TaIrAl2 in P4/mmm was studied in r2SCAN, where its ρλ along the worst axis equals 16.8 ×10⁻¹⁶ Ω m².
monoclinic Fe1 Ga2 Sc8 in C2/m, no. 12 was studied in r2SCAN, where its net magnetization equals 0.3 μ_B/atom.
Within r2SCAN, Mg2Zn7 in R-3m is found to have a plasma frequency of 5.35 eV, a root mean square (RMS) electron velocity on the Fermi surface of 8.38 ×10⁵ m/s, a resistivity–mean free path product (ρλ) of 15.6 ×10⁻¹⁶ Ω m², a plasma frequency along the direction where it is lowest of 4.94 eV, a maximum plasma energy ħω_p of 5.54 eV and a best-axis ρλ of 14.7 ×10⁻¹⁶ Ω m².
Within r²SCAN+rVV10, trigonal Ce1 I1 Si1 in P3̄m1, no. 164 is found to have a V/N of 29 Å^3/atom.
Within r²SCAN+U+rVV10, orthorhombic F11 Ni1 Rh2 in Iba2, no. 45 is found to have a nearest-neighbour Rh–F distance of 1.83 Å and a nearest-neighbour Ni–F distance of 1.96 Å.
monoclinic F7 Fe6 O5 in C2, no. 5 was studied in r²SCAN+U, where its formation energy equals -2.2 eV atom⁻¹.
Within r2SCAN, orthorhombic Pd1 Si3 Y2 in Fmmm, no. 69 (remark: metallic, and in good metals electrons carry most of the heat) is found to have a K/G of 1.57, a longitudinal sound velocity of 6.21 km/s, a vt of 3.64 km/s, an average elastic wave velocity vm of 4.04 km/s, a θD of 447 K and a glass limit of κ_lat of 1.0 W/mK.
Within r2SCAN, tetragonal Ni1 Sc1 Zr2 in P4mm, no. 99 is found to have a single-crystal elastic constant C11 of 170 GPa, a single-crystal elastic constant C12 of 51.9 GPa, a single-crystal elastic constant C13 of 74.3 GPa, a single-crystal elastic constant C33 of 87.9 GPa, a single-crystal elastic constant C44 of 49.9 GPa and a single-crystal elastic constant C66 of 28.9 GPa.
orthorhombic Bi2 Ge1 Pt3 in Cmcm, no. 63 was studied in r2SCAN, where its average partial charge on platinum by Bader partitioning equals -0.66 e, its average partial charge on germanium by Bader partitioning equals 0.65 e and its average partial charge on bismuth by Bader partitioning equals 0.67 e.
monoclinic Ag2 Cu5 in C2/m, no. 12 was studied in r2SCAN, where its V/N equals 13 Å^3/atom.
Within r2SCAN, hexagonal Cu3 In3 Mg2 in P6₃/mcm, no. 193 is found to have a L* value of 91, an a* coordinate in CIELAB color space of -2, a CIELAB b* of -2 and a C* of 3.
Within r2SCAN, tetragonal ordered Ta₀.₂Nb₀.₈Ir in P4/mmm, no. 123 is found to have a volume-normalised absorption cross-section of a small spherical particle in water over 400–700 nm of 7.9 μm²/μm³ and a volume-normalised absorption cross-section of a small spherical particle in water over 700–1350 nm of 7.1 μm²/μm³.
Within r2SCAN, orthorhombic La1 Pt1 Zn3 in Cmcm, no. 63 is found to have a formation energy of -0.6 eV atom⁻¹.
tetragonal Bi1 Ge2 Y2 in P4/mbm, no. 127 was studied in r2SCAN, where its ε2^inter(0.5 eV) equals 79, its ε2^inter(0.75 eV) equals 60, its ε2^inter(1 eV) equals 37, its ε2^inter(1.25 eV) equals 33, its ε2^inter(1.5 eV) equals 23 and its ε2^inter(2 eV) equals 19.
Within r²SCAN+rVV10, orthorhombic ordered Cs₀.₆Na₀.₄Br in Immm, no. 71 is found to have a V/N of 35 Å^3/atom.
triclinic C₁₁H₁₄AuCl₄NOS in P1̄, no. 2 was studied in r²SCAN+rVV10, where its V/N equals 12 Å^3/atom.
Within r2SCAN, trigonal F6 Li2 Tc1 in P3̄1m, no. 162 is found to have a magnitude of CQ(Tc) of 2.06 MHz, a maximum technetium nuclear quadrupole resonance (NQR) frequency of 0.344 MHz, a principal EFG component Vzz at the F site of 11.7 ×10²¹ V/m² and an asymmetry parameter η of the F EFG tensor of 0.22.
Within r2SCAN, tetragonal Cu1 Mo1 Pd6 in P4/mmm, no. 123 is found to have a magnitude of CQ(Cu) of 5.04 MHz and a maximum copper nuclear quadrupole resonance (NQR) frequency of 2.52 MHz.
orthorhombic Hf2 Si1 in Pnma, no. 62 was studied in r2SCAN, where its formation energy equals -0.5 eV atom⁻¹. When Hf2 Si1 (I4/mcm) is measured, the formation enthalpy is -190 kJ/mol (298 K).
Within r2SCAN, tetragonal Cr3 Ga1 in P4/mmm, no. 123 is found to have a V/N of 14 Å^3/atom. As measured, Cr3 Ga1 (Pm-3n) has a volume of 12.58 Å³/atom (diffraction).
Within r²SCAN + spin-orbit coupling, monoclinic Ge2 Ir2 Nb1 V1 in Pm, no. 6 is found to have a valence-band spin-splitting energy of 0.00 meV, a valence-band spin-splitting strength αv of 0.05 eV Å and a conduction-electron spin splitting of 0.00 meV.
Within r2SCAN, Ba2ZnGa in P21/m is found to have a d ln μ/d ln V of the magnetic moment μ of 4.41 and an incompressibility K of 24.6 GPa.
237Np Mössbauer spectroscopy of monoclinic Ba2 Np1 S6 Tl3 in C2/m, no. 12 was studied in r²SCAN+rVV10, where its Np isomer shift relative to NpAl₂ equals -19 mm/s.
Within r²SCAN+U+rVV10, orthorhombic Cl4 In2 Mn1 in Pbam, no. 55 is found to have an electron effective mass along the c axis of 0.20 mₑ, a me*[100] of 1.1 mₑ and an electron effective mass along the b axis of 2.2 mₑ.